Computed values

monoclinic MoW2S6 in #8 / r²SCAN+D3(BJ) / computed E_gap 1.09 eV
B2 FeCo in Pm-3m / MACE-MPA-0 (machine-learned potential) / bulk elastic modulus 212 GPa [lab value: bulk modulus = 188 GPa (300 K)]